DFT results

As measured, unstrained CuFe (alloy, Fm-3m) has a saturation moment per atom of 1.162 μB (0 K, saturation magnetization). When CuFe (P-6m2, hexagonal) ((10-10)-plane biaxial strain: -1%) is calculated with DFT (PBEsol), the magnetic moment is 1.17 μB per atom.